At the DFT (LDA) level, Ni₂PtSi₄Ti (space group Pm) shows a unit-cell edge length a of 5.577 Å, a b of 3.056 Å, a lattice parameter c of 6.242 Å, a calculated density of 7.380 g cm⁻³, a mean nearest-neighbor separation of 2.363 Å and a lattice angle β of the conventional cell of 90.80 deg.
According to DFT-r2SCAN, VW₃ (space group Cmmm) has a unit-cell edge length a of 3.127 Å, a b of 4.463 Å, a lattice parameter c of 8.750 Å, a calculated density of 16.38 g cm⁻³, a mean nearest-neighbor separation of 2.663 Å and a minimum distance from W to its nearest neighbors of 2.642 Å.
In experiments on MgO (magnesia, Fm-3m) at ambient pressure, the density is 3.58 g/cm³. In experiments on MgO (periclase, Fm-3m) at ambient pressure, a = 4.2 Å (fully sintered). According to DFT-r2SCAN, MgO (space group Fm3̄m) (P = 3 GPa) has a unit-cell edge length a of 4.172 Å, a calculated density of 3.687 g cm⁻³, a mean nearest-neighbor separation of 2.086 Å, a minimum distance from O to its nearest neighbors of 2.086 Å, a longest O bond length in the first coordination shell of 2.086 Å and a volume change of -1.636 %.
At the DFT-r2SCAN level, ordered In₀.₂₅Ga₀.₇₅As (space group Amm2) shows a unit-cell edge length a of 4.087 Å, a b of 8.177 Å, a lattice parameter c of 11.57 Å, a calculated density of 5.357 g cm⁻³, a mean nearest-neighbor separation of 2.476 Å and a minimum distance from As to its nearest neighbors of 2.437 Å.
According to DFT-PBE, ordered ZnS₀.₅Se₀.₅ (space group P4̄m2) ((110) in-plane biaxial strain of +0.75%) has a unit-cell edge length a of 3.952 Å, a lattice parameter c of 5.630 Å, a calculated density of 4.567 g cm⁻³, a mean nearest-neighbor separation of 2.405 Å, a minimum distance from Se to its nearest neighbors of 2.469 Å and a longest Se bond length in the first coordination shell of 2.469 Å.
At the DFT-PBE level, LaLiO₆Ru₂ (space group P4/mmm) (P = 20 GPa) shows a unit-cell edge length a of 3.833 Å, a lattice parameter c of 7.508 Å, a calculated density of 6.682 g cm⁻³, a mean nearest-neighbor separation of 2.037 Å, a minimum distance from La to its nearest neighbors of 2.578 Å and a longest La bond length in the first coordination shell of 2.711 Å.
When Ni (fcc, Fm-3m) at ambient pressure is measured, the density is 8.9 g/cm³ (298 K). At the DFT (LDA) level, Ni (space group I4/mmm) (P = 2 GPa) shows a unit-cell edge length a of 2.857 Å, a lattice parameter c of 2.464 Å, a calculated density of 9.695 g cm⁻³, a mean nearest-neighbor separation of 2.366 Å, a minimum distance from Ni to its nearest neighbors of 2.366 Å and a longest Ni bond length in the first coordination shell of 2.464 Å.
At the DFT-r2SCAN level, ordered Sn₀.₅Si₂Ge₁.₅C (space group Cm) ((001) in-plane biaxial strain of -2%) shows a unit-cell edge length a of 11.97 Å, a b of 3.587 Å, a lattice parameter c of 9.009 Å, a calculated density of 4.612 g cm⁻³, a mean nearest-neighbor separation of 2.065 Å and a minimum distance from Si to its nearest neighbors of 1.874 Å.
In the lab, GeRh (Pnma) shows a = 5.704, b = 3.215, c = 6.504 Å (orthorhombic MnP-type, Pnma setting, single crystal X-ray diffraction, on the paper's own axes) and a density of 9.7 g/cm³ (experimental, not X-ray). At the DFT-PBEsol level, B31 GeRh shows a unit-cell edge length a of 5.655 Å, a b of 3.265 Å, a lattice parameter c of 6.425 Å, a calculated density of 9.828 g cm⁻³ and a mean nearest-neighbor separation of 2.461 Å.
According to DFT-PBE, CoNb₂Ru (space group P4/mmm) has a unit-cell edge length a of 3.104 Å, a lattice parameter c of 6.336 Å, a calculated density of 9.407 g cm⁻³ and a mean nearest-neighbor separation of 2.687 Å.
According to DFT-r2SCAN, ordered Mg₀.₂₅Zn₀.₇₅O (space group Pc) has a unit-cell edge length a of 6.119 Å, a b of 5.622 Å, a lattice parameter c of 6.136 Å, a calculated density of 4.982 g cm⁻³, a mean nearest-neighbor separation of 1.966 Å and a lattice angle β of the conventional cell of 116.1 deg.
According to DFT-PBEsol, Sn2GeSiO8 (space group P2/m) has a unit-cell edge length a of 4.545 Å, a b of 3.009 Å, a lattice parameter c of 9.105 Å, a calculated density of 6.218 g cm⁻³, a mean nearest-neighbor separation of 1.883 Å and a lattice angle β of the conventional cell of 91.26 deg.
In experiments on GaInO4Zn (R-3m), the density is 6.1 g/cm³ (single crystal, epitaxial film, X-ray reflectivity). At the DFT-PBE level, GaInO₄Zn (space group R3m) shows a unit-cell edge length a of 3.361 Å, a lattice parameter c of 26.15 Å, a calculated density of 6.114 g cm⁻³ and a mean nearest-neighbor separation of 2.012 Å.
According to DFT-PBE, CoFe₂MnNi₂ (space group P2/m) (under uniaxial strain of +1.6% in the [010] direction) has a unit-cell edge length a of 4.141 Å, a b of 2.806 Å, a lattice parameter c of 6.209 Å, a calculated density of 8.087 g cm⁻³, a mean nearest-neighbor separation of 2.459 Å and a minimum distance from Co to its nearest neighbors of 2.486 Å.
At the DFT-PBEsol level, ordered Ga₀.₈₇₅Al₀.₁₂₅P (space group P3m1) ((0001) in-plane biaxial strain of -3%) shows a unit-cell edge length a of 3.720 Å, a lattice parameter c of 25.60 Å, a calculated density of 4.129 g cm⁻³, a mean nearest-neighbor separation of 2.309 Å, a minimum distance from P to its nearest neighbors of 2.308 Å and a longest P bond length in the first coordination shell of 2.366 Å.
Experimentally, O3W (P21/c) has a density of 7.29 g/cm³ (298 K). At the DFT-r2SCAN level, O₃W (space group P4̄2₁m) shows a unit-cell edge length a of 7.564 Å, a lattice parameter c of 3.899 Å, a calculated density of 6.904 g cm⁻³, a mean nearest-neighbor separation of 1.783 Å, a minimum distance from W to its nearest neighbors of 1.759 Å and a longest W bond length in the first coordination shell of 2.149 Å.
According to PBE+U, Eu₃Ir₄Sn₄ (space group I4̄3m) has a unit-cell edge length a of 8.145 Å.
At the DFT (LDA) level, ordered Hf₀.₅Zr₀.₅As₂ (space group Pmn2₁) ((100) in-plane biaxial strain of +3%) shows a unit-cell edge length a of 3.563 Å, a b of 6.915 Å, a lattice parameter c of 9.168 Å, a calculated density of 8.371 g cm⁻³, a mean nearest-neighbor separation of 2.715 Å and a minimum distance from Zr to its nearest neighbors of 2.798 Å.
At the DFT-PBE level, Ga₃P₂Sb (space group P3m1) shows a unit-cell edge length a of 4.061 Å, a lattice parameter c of 9.978 Å, a calculated density of 4.579 g cm⁻³ and a mean nearest-neighbor separation of 2.427 Å.
According to DFT-PBEsol, CuN₂RbV (space group P4̄m2) has a unit-cell edge length a of 3.515 Å, a lattice parameter c of 6.405 Å, a calculated density of 4.785 g cm⁻³ and a mean nearest-neighbor separation of 2.163 Å.
At the DFT-PBEsol level, ordered CrSe₀.₅Te₀.₅ (space group Amm2) shows a unit-cell edge length a of 6.038 Å, a b of 3.881 Å, a lattice parameter c of 6.578 Å, a calculated density of 6.691 g cm⁻³, a mean nearest-neighbor separation of 2.628 Å and a minimum distance from Cr to its nearest neighbors of 2.588 Å.
In experiments on Cd2O7Sb2 (Fd-3m), a = 10.18 Å (cubic, romeite type). At the DFT-PBE level, Cd₂O₇Sb₂ (space group Fd3̄m) shows a unit-cell edge length a of 10.45 Å, a calculated density of 6.764 g cm⁻³, a mean nearest-neighbor separation of 2.072 Å, a minimum distance from O to its nearest neighbors of 2.001 Å and a longest O bond length in the first coordination shell of 2.262 Å.
At the DFT-PBE level, CGe₂HfSi₂ (space group P3m1) shows a unit-cell edge length a of 3.168 Å, a lattice parameter c of 11.50 Å, a calculated density of 6.511 g cm⁻³ and a mean nearest-neighbor separation of 2.224 Å.
At the DFT-PBEsol level, GeO₈Ti₃ (space group Cm) ((100) in-plane biaxial strain of -3%) shows a unit-cell edge length a of 10.72 Å, a b of 3.632 Å, a lattice parameter c of 7.245 Å, a calculated density of 4.325 g cm⁻³, a mean nearest-neighbor separation of 1.875 Å and a minimum distance from Ti to its nearest neighbors of 1.877 Å.
According to DFT-PBEsol, C3Si2 (space group R3m) (-3% biaxial strain in the (11-20) plane) has a unit-cell edge length a of 2.934 Å, a lattice parameter c of 36.40 Å, a calculated density of 3.316 g cm⁻³, a mean nearest-neighbor separation of 1.694 Å, a minimum distance from C to its nearest neighbors of 1.507 Å and a longest C bond length in the first coordination shell of 1.837 Å.
In the lab, PbS5Sn4 (montesite) shows a density of 5.66 g/cm³ (natural, massive; species status uncertain). At the DFT-PBEsol level, PbS₅Sn₄ (space group I4/mmm) shows a unit-cell edge length a of 4.085 Å, a lattice parameter c of 28.89 Å, a calculated density of 5.802 g cm⁻³, a mean nearest-neighbor separation of 2.843 Å, a minimum distance from S to its nearest neighbors of 2.824 Å and a longest S bond length in the first coordination shell of 2.957 Å.
According to DFT-PBE, AlC₂NbTi₂ (space group P3m1) (P = 6 GPa) has a unit-cell edge length a of 3.076 Å, a lattice parameter c of 18.48 Å, a calculated density of 5.258 g cm⁻³, a mean nearest-neighbor separation of 2.230 Å, a minimum distance from Al to its nearest neighbors of 2.820 Å and a longest Al bond length in the first coordination shell of 3.076 Å.
At the DFT-PBE level, S₅TaV (space group I4mm) (P = 1 GPa) shows a unit-cell edge length a of 6.307 Å, a lattice parameter c of 11.00 Å, a calculated density of 2.976 g cm⁻³, a mean nearest-neighbor separation of 2.222 Å, a minimum distance from Ta to its nearest neighbors of 2.250 Å and a longest Ta bond length in the first coordination shell of 2.348 Å.
At the DFT-PBE level, Al₄MoNb (space group F222) (P = 10 GPa) shows a unit-cell edge length a of 4.934 Å, a b of 8.183 Å, a lattice parameter c of 8.968 Å, a calculated density of 5.444 g cm⁻³, a mean nearest-neighbor separation of 2.647 Å and a minimum distance from Mo to its nearest neighbors of 2.649 Å.
At the DFT-PBEsol level, YScAlN3 (space group C2/m) shows a unit-cell edge length a of 13.77 Å, a b of 3.216 Å, a lattice parameter c of 6.452 Å, a calculated density of 4.852 g cm⁻³, a mean nearest-neighbor separation of 2.105 Å and a lattice angle β of the conventional cell of 103.6 deg.
According to rVV10, WMoS6 (space group Amm2) has a unit-cell edge length a of 4.651 Å, a b of 4.376 Å, a lattice parameter c of 18.03 Å, a calculated density of 4.273 g cm⁻³, a mean nearest-neighbor separation of 2.252 Å and a minimum distance from W to its nearest neighbors of 2.138 Å.
According to DFT-PBE, Al₅Co₂PtRu₂ (space group P4mm) has a unit-cell edge length a of 2.985 Å, a lattice parameter c of 14.63 Å, a calculated density of 8.279 g cm⁻³, a mean nearest-neighbor separation of 2.538 Å, a minimum distance from Pt to its nearest neighbors of 2.644 Å and a longest Pt bond length in the first coordination shell of 3.051 Å.